Simulation summary

Task: estimate the r2SCAN+SOC result for Mg2CdHgSe4 (space group P3m1) (remark: doubtful: it includes the strain energy of another functional's geometry).
Answer: energy of formation -1.0 eV/atom

Task: estimate the BEEF-vdW result for ordered Sn₀.₅Ge₀.₅Se (space group P2₁/c).
Answer: theoretical widest gap near the Fermi level 0.897 eV and theoretical gap between filled and empty levels 0.897 eV

Task: estimate the HSE06 result for the (001) face of Ti₇Mn₂ (space group C2/m) (film thickness 17.9 Å) (remark: doubtful: it includes the strain energy of another functional's geometry).
Answer: surface energy 2.1 J/m2

Q: What does PBEsol give for the (100) face of ordered Hg₀.₂Zn₀.₈Te (space group I-4m2) (film thickness 6.5 Å)?
A: The ionization energy is 5.0 eV.

Task: estimate the r²SCAN result for Cu3Si (space group C2/m).
Answer: density of states within about 0.4 eV of the Fermi level 0.287 states/eV per atom

Task: estimate the HSE06 result for FeCo5 (space group Cmmm).
Answer: density of states within about 0.2 eV of the Fermi level 0.382 states/eV per atom, spin polarisation near the Fermi level -47.79 % and largest spin moment on one atom 3.310 μB

Experimentally, bulk LiAlSe2 (Pna21) has a band gap of 3.6 eV (powder, optical band gap).
Task: estimate the HSE06 result for the (110) surface of LiAlSe2 (space group I-42d) (8.3 Å film).
Answer: theoretical band gap 3.8 eV

Task: estimate the HSEsol result for the (001) surface of Pb8Te (space group I4/mmm) (10.0 Å film) (remark: doubtful: it includes the strain energy of another functional's geometry).
Answer: surface energy 0.3 J/m2

Q: What does r2SCAN+SOC give for neutral interstitial Ag in Mg₃Y₃AuAgCu (space group P3) (supercell of 27 atoms)?
A: The density of states within about 0.4 eV of the Fermi level is 0.662 states/eV per atom.

Q: What does HSE06 give for V₃Co₂Ga₂ (space group R-3m)?
A: The density of states within about 0.4 eV of the Fermi level is 0.350 states/eV per atom, the spin polarisation near the Fermi level is 13.20 % and the largest spin moment on one atom is 1.577 μB.

Q: What does PBEsol give for neutral interstitial Mg in Mg₂PbF₆ (space group P-31m) (27 atoms per supercell, pure elements as reference)?
A: The defect formation energy is 1.1 eV.

Q: What does r2SCAN+D3(BJ) give for the neutral Cl vacancy (site 1 of 3) in ordered BeCl₁.₅I₀.₅ (space group Cm) (supercell of 36 atoms)?
A: The net spin moment of the cell is 1 μB and the largest spin moment on one atom is 0.150 μB.

Task: estimate the optPBE-vdW result for the (0001) face of La₂Pd₆B (space group R-3m) (film thickness 20.5 Å).
Answer: work function 4.0 eV

Q: What does r²SCAN give for La6AgAuO12 (space group C2/m)?
A: The mean electron mass is 1.85 m_e.

Q: What does r²SCAN give for CoRuNi₂Si₂ (space group Pmn2₁)?
A: The mean distance from Ru to its 13 nearest neighbours is 2.622 Å.

Task: estimate the r²SCAN result for the (010) face of W₅Ag₃ (space group Immm) (film thickness 11.3 Å).
Answer: work function 5.0 eV

Q: What does MS1 give for InGaBP₃ (space group Cm)?
A: The mean electron mass is 0.37 m_e.

Task: estimate the PBEsol result for a neutral Ga-on-In antisite (site 2 of 5) in In5Ga3As8 (space group Pm) (32-atom cell, from the pure elements).
Answer: defect formation energy -0.2 eV

Q: What does HISS give for the (11-20) face of CaVGe₃ (space group P6₃/mmc) (film thickness 6.1 Å)?
A: The work function is 4.7 eV.

Task: estimate the HSE06 result for the (110) surface of MgCdS2 (space group Pmc21) (14.1 Å film).
Answer: surface energy 0.5 J/m2

Q: What does HSE06 give for ordered Mg₀.₅Zn₁.₅Pt₃Si (space group R3m)?
A: The theoretical band gap is 0.0 eV.

Task: estimate the r²SCAN result for Br substituting for Ge (site 2 of 2) in 4H-Ge (space group P63/mmc) (1 in 32).
Answer: theoretical gap between filled and empty levels 0.000 eV

Q: What does PBEsol give for Cs₂PuO₂Br₄ (space group C2/m)?
A: The net moment is 0.2 μB/atom.

Task: estimate the TASK result for Ru substituting for Pt in PtN2 (space group Pa-3) (1 in 8) (remark: doubtful: the moment doesn't fit the electron count, so bands are partly filled on this k-mesh).
Answer: net spin moment of the cell 1.309 μB and largest spin moment on one atom 0.835 μB

Task: estimate the MS-B86bl result for Cd4LaZn (space group Pmma).
Answer: theoretical band gap 0.0 eV

Task: estimate the r²SCAN result for Sc at the Hf position in Cs₂Ag₂HfSe₄ (space group C222) (substitution level 1/4).
Answer: lattice constant a 6.326 Å, lattice constant b 14.50 Å, lattice constant c 6.314 Å, mean distance from the doped site to its 4 nearest neighbours 2.566 Å and change in volume per atom -0.118 %

Task: estimate the r²SCAN result for Bi at the Sc position (site 1 of 3) in Y₃Sc₅S₈ (space group R-3m) (substitution level 1/10) (remark: doubtful: the result may have an error that comes from the set-up or the analysis).
Answer: mean distance from the doped site to its 6 nearest neighbours 3.101 Å

Q: What does rMS-RPBEl give for Pt at the Pd position (site 2 of 3) in NbPd₅ (space group C2/m) (20% Pt doping)?
A: The density of states within about 0.4 eV of the Fermi level is 0.796 states/eV per atom.

Task: estimate the mBEEF result for MoWPd2Pt2 (space group Pmm2) (remark: doubtful: it includes the strain energy of another functional's geometry).
Answer: energy of mixing from MoWPt4 and MoWPd4 in the Pmmn structure -24.37 meV/atom

Task: estimate the LDA result for an atomically thin sheet of Nb₃S₄ (space group P-3m1) (1L).
Answer: work function 5.9 eV

Q: What does LDA give for the neutral Ni vacancy in PtPd₄Ni₄ (space group I4/mmm) (supercell of 27 atoms)?
A: The density of states within about 0.4 eV of the Fermi level is 1.594 states/eV per atom, the spin polarisation near the Fermi level is -45.21 %, the net spin moment of the cell is 12.6 μB and the largest spin moment on one atom is 0.811 μB.

Task: estimate the PBEsol result for the (110) face of ScRhPtZn (space group F-43m) (film thickness 4.4 Å).
Answer: surface energy 1.6 J/m2